Task: estimate the r²SCAN result for SrPd2SbAs (space group P4/nmm).
Answer: unsigned quadrupole coupling constant (QCC) of Sb 68.2 MHz, max. NQR freq. (Sb) 20.5 MHz, As-site V_zz -10.8 ×10²¹ V/m², asymmetry parameter η of the As EFG tensor 0.00, unsigned quadrupole coupling constant (QCC) of As 81.2 MHz and max. NQR freq. (As) 40.6 MHz

Task: estimate the r²SCAN result for aluminium fluoride (space group Im-3).
Answer: minimum aluminum–fluorine bond distance d_min 1.80 angstrom

Task: estimate the r²SCAN result for Y2Pt3Al4Si (space group P-4m2).
Answer: real dielectric function ε_1(633 nm) -3.7 and ε_2 at 633 nm 17

Q: What does r²SCAN give for TlCr5Se8 (space group C2/m)?
A: The effective density of states in the valence band at room temperature is 5.6e+19 per cm³, the VB1–VB2 splitting in the spin channel of the VBM is 0.11 eV and the separation of the valence-band edges of the two spin channels is 0.31 eV.

Q: What does r²SCAN give for Ba3Sr3Ag2Zn (space group Amm2)?
A: The minimum barium–silver bond distance d_min is 3.36 angstrom, the minimum barium–zinc bond distance d_min is 3.44 angstrom, the minimum strontium–zinc bond distance d_min is 3.54 angstrom and the minimum strontium–silver bond distance d_min is 3.58 angstrom.

Task: estimate the r²SCAN+U shifted to the HSE06 gap result for Sr3LaMn2W2O12 (space group P1).
Answer: n_∞ 2.25, high-frequency dielectric constant ε_∞ 5.08, index of refraction at 589 nm 2.37, zero-frequency electronic birefringence Δn(0) 0.027, birefringence value (Δn) at λ = 589 nm 0.189 and direct-transition absorption onset at α = 1 × 10⁴ cm⁻¹ 1.46 eV

Q: What does r²SCAN give for ScNi6Zn6 (space group Immm)?
A: The average Sc Bader charge is 1.63 e, the average Ni Bader charge is -0.37 e and the average Zn Bader charge is 0.10 e.

Q: What does r²SCAN + SOC give for PdSiTe3 (space group C2/m)?
A: The SOC-induced valence-band spin splitting is 0.00 meV, the linear-in-k valence-band spin-splitting parameter is 0.00 eV Å, the spin splitting Δ_CB is 0.00 meV and the CB spin-splitting coefficient α is 0.00 eV Å.

Q: What does r²SCAN give for K2CaPbF6 (space group P21/c)?
A: The calculated smallest direct band-gap energy E_g,dir is 5.54 eV and the calculated E_g (with SOC) is 4.91 eV.

Q: What does r²SCAN give for Sc2Mg5In (space group Amm2)?
A: The ratio of absorption cross-section to particle volume for a small sphere suspended in water at wavelengths of 400 to 700 nm is 19 μm²/μm³ and the ratio of absorption cross-section to particle volume for a small sphere suspended in water at wavelengths of 700 to 1350 nm is 4.8 μm²/μm³.

Q: What does r²SCAN+U give for La3BiMn8O20 (space group Pm)?
A: The mean Bader atomic volume of lanthanum is 17.3 Å³, the mean Bader atomic volume of bismuth is 16.5 Å³, the mean Bader atomic volume of manganese is 8.0 Å³ and the mean Bader atomic volume of oxygen is 12.5 Å³.

Task: estimate the r²SCAN result for lanthanum oxysulfide (space group P63/mmc).
Answer: calculated smallest direct band-gap energy E_g,dir 3.21 eV

Q: What does r²SCAN+rVV10 shifted to the HSE06 gap give for C8H6ClN3O2S4 (space group P-1)?
A: The n_∞ is 2.11, the high-frequency dielectric constant ε_∞ is 4.45, the index of refraction at 589 nm is 2.95, the zero-frequency electronic birefringence Δn(0) is 0.976, the birefringence value (Δn) at λ = 589 nm is 2.652 and the direct-transition absorption onset at α = 1 × 10⁴ cm⁻¹ is 2.15 eV.

Task: estimate the r²SCAN+rVV10 result for InSbS (space group C2/m).
Answer: G 11.3 GPa, Young's modulus E 28.4 GPa, Poisson's ratio 0.26, ρ 5.05 g/cm³, B 18.0 GPa and A_U 2.8

Q: What does r²SCAN give for BaMgAu2Al (space group I-4m2)?
A: The mean Bader atomic volume of barium is 26.9 Å³, the mean Bader atomic volume of magnesium is 7.0 Å³, the mean Bader atomic volume of gold is 36.9 Å³ and the mean Bader atomic volume of aluminum is 13.0 Å³.

Q: What does r²SCAN+U give for Ra2CuSi2O7 (space group P-421m)?
A: The volume is 16.0 Å3/atom.

Task: estimate the r²SCAN result for AgMn2Se4 (space group Fd-3m).
Answer: bulk modulus 65 GPa

Q: What does r²SCAN give for CaTeO3 (space group Pnma)?
A: The volume is 15.1 Å3/atom.
Experiment gives CaTeO3 (P-1) a volume of 16.44 Å³/atom (250 K, diffraction).

Task: estimate the r²SCAN result for Zr2Au3Al5 (space group Cmc21).
Answer: minimum gold–aluminum bond distance d_min 2.51 angstrom, minimum zirconium–gold bond distance d_min 2.80 angstrom and minimum zirconium–aluminum bond distance d_min 2.95 angstrom

Task: estimate the r²SCAN+U result for Li4PbMnO6 (space group C2).
Answer: average manganese spin moment with its induced spin polarisation included 3 μB

Q: What does r²SCAN give for YHfN2 (space group R-3m)?
A: The free-carrier plasma frequency is 6.37 eV, the rms Fermi velocity ⟨v_F²⟩^(1/2) is 9.71 ×10⁵ m/s, the product of electrical resistivity ρ and carrier mean free path λ is 12.1 ×10⁻¹⁶ Ω m², the smallest principal plasma frequency is 6.13 eV, the maximum plasma energy ħω_p is 6.83 eV and the ρλ product along the best axis is 10.7 ×10⁻¹⁶ Ω m².

Task: estimate the r²SCAN+U result for CsNi(SeO4)2 (space group R-3).
Answer: VB1–VB2 splitting in the spin channel of the VBM 0.15 eV

Task: estimate the r²SCAN result for Th3P4-type Gd3S4.
Answer: average Gd Bader charge 1.81 e and average S Bader charge -1.36 e

Task: estimate the r²SCAN result for Mg6PdAu5 (space group Immm).
Answer: minimum magnesium–gold bond distance d_min 2.78 angstrom and minimum magnesium–palladium bond distance d_min 2.79 angstrom